We ran DFT-r2SCAN on hexagonal Na3Sb [P63/mmc] (remark: doubtful: it includes the strain energy of another functional's geometry) and found that its heat of formation is -0.58 eV atom⁻¹. As measured, it has a formation enthalpy of -212.5 kJ/mol (solution calorimetry in 1 M HCl).
We ran SevenNet-l3i5 (machine-learned potential) on the (001) face of gold dioxide [I4$_{1}$/amd] (d$_{slab}$ = 4.7 Å) and found that its E$_{surf}$ is 1.03 J m⁻².
When a (10$\bar{1}$0) surface slab of niobium nitride (about 10 Å thick, with tantalum in place of the outermost niobium) is calculated with DFT (LDA), the electron work function is 4.29 eV.
When MnLa$_{2}$Sb$_{4}$ [P$\bar{4}$m2] is calculated with vdW-DF, the mean density of states in a window of roughly ±0.4 eV centred on E$_{F}$ is 0.422 states/eV per atom and the maximum spin magnetic moment on a single atom is 3.791 μB.
When a sheet of In4Te2SeS is calculated with MACE-MPA-0 (machine-learned potential), the mixing energy relative to isostructural In$_{4}$Se$_{3}$S and In$_{4}$Te$_{3}$S sheets is -0.449 meV/atom.
We ran DFT-PBE on $\mathrm{Bi_{Ti}}$ in Ti$_{2}$ZrN$_{3}$ [C2/m] (1 out of 10) and found that its cell length a is 5.460 angstrom, its lattice parameter b is 9.426 angstrom, its c is 3.148 angstrom, its avg. dopant–NN distance (6 neighbors) is 2.366 angstrom and its change in cell volume per atom is 4.633 %.
When a 2D slab of ScSbSe$_{2}$Te [R3m] (layer count 3) is calculated with PBE+D3(BJ) (remark: doubtful), the electron work function is 5.55 eV.
We ran PBE0@PBE on the (11-20) surface of ZnHgSSe [R3m] (6.1 Å film) and found that its electron affinity is 3.73 eV.
When the (001) face of CdSb$_{4}$ [P2$_{1}$/c] (d$_{slab}$ = 13.6 Å) is calculated with DFT-PBE (remark: doubtful: the gap is so narrow that the bands may be crossed or inverted), the calculated lowest direct bandgap is 0.069 eV.
We ran rev-vdW-DF2 on neutral $\mathrm{V_{C}}$ (site 1 of 2) in graphite (carbon) [P6$_{3}$/mmc] (relative to the pure elements, supercell of 36 atoms) and found that its defect formation enthalpy ΔH$_{f}$ is 7.81 eV.
When a neutral N vacancy (site 1 of 4) in InAl3N4 [P3m1] (32-atom cell) is calculated with DFT-PBEsol (remark: doubtful), the net magnetic moment of the simulation cell (spin only) is 0.496 μB and the maximum spin magnetic moment on a single atom is 0.015 μB.
We ran EAM (force field) on Cu$_{2}$Ti [Cmcm] (remark: doubtful: it relaxed to a cell whose proportions differ from the given one's by over 8%) and found that its average volume per atom is 13.9 Å^3/atom.
When the (110) surface of SnGe [F-43m] (8.8 Å film, hydrogen-capped) is calculated with DFT-PBE, the VBM depth below vacuum is 4.54 eV.
When the (10$\bar{1}$1) face of boron subarsenide (B$_{6}$As) (d$_{slab}$ = 9.7 Å) is calculated with DFT-PBE, the VBM depth below vacuum is 5.41 eV.
We ran DFT-r2SCAN on $\mathrm{C_{N}}$ (next to 6 Ti) in CrTi$_{3}$N$_{4}$ [P4/mmm] (1 out of 16) and found that its ΔE$_{sub}$ is 1.62 eV.
When cobalt chloride [I$\bar{4}$2d] is calculated with DFT-PBE, the calculated largest eigenvalue gap in the neighborhood of the Fermi level is 1.043 eV and the calculated energy gap between occupied and unoccupied states is 1.043 eV. In experiments on CoCl2 (R-3m), the optical gap is 3.35 eV (single crystal, charge-transfer absorption edge).
When the (001) face of rock-salt strontium sulfide [Fm$\bar{3}$m] (d$_{slab}$ = 17.7 Å) is calculated with PET-OMAD-S (machine-learned potential), the E$_{surf}$ is 0.42 J m⁻².
We ran DFT-PBEsol on the (110) face of Al$_{2}$AgCo [P4mm] (d$_{slab}$ = 6.8 Å) and found that its electron work function is 4.62 eV.
We ran PET-MAD-S 1.6 (machine-learned potential) on Si$_{5}$C$_{3}$Ge$_{2}$ [Cm] and found that its G$_{H}$ is 98.91 GPa, its modulus of elasticity (Hill average) is 240.1 GPa, its polycrystalline Poisson's ratio ν (Hill average) is 0.214 and its empirical-model Hv is 14.94 GPa.
We ran PET-OMat-S (machine-learned potential) on Ga$_{2}$InAl$_{5}$P$_{6}$As$_{2}$ [P1] and found that its G$_{H}$ is 41.63 GPa, its modulus of elasticity (Hill average) is 104.9 GPa, its maximum phonon frequency at Γ (simulation cell) is 414.9 cm^-1, its energy of mixing ΔE$_{mix}$ (reference states: In$_{3}$GaP$_{3}$As and Al$_{3}$GaP$_{3}$As, both in space group Cm) is 5.686 meV/atom, its polycrystalline Poisson's ratio ν (Hill average) is 0.260 and its empirical-model Hv is 6.286 GPa.
When a neutral He interstitial in Ge5C [P3m1] (24-atom cell) is calculated with DFT (LDA), the mean density of states in a window of roughly ±0.4 eV centred on E$_{F}$ is 0.114 states/eV per atom.
When Bi$_{2}$Sb$_{2}$PO$_{4}$Cl [Cm] is calculated with PBE+D3(BJ), the calculated band gap is 1.15 eV.
When AlNiRuTi [P4mm] is calculated with DFT-r2SCAN, the mean density of states in a window of roughly ±0.2 eV centred on E$_{F}$ is 0.325 states/eV per atom and the mean carrier speed at the Fermi energy is 4.170 10⁵ m/s.
When the (010) face of Cd$_{2}$ZnMg$_{3}$Te$_{6}$ [Cm] (d$_{slab}$ = 20.4 Å) is calculated with PBEsol+D3, the VBM depth below vacuum is 5.44 eV.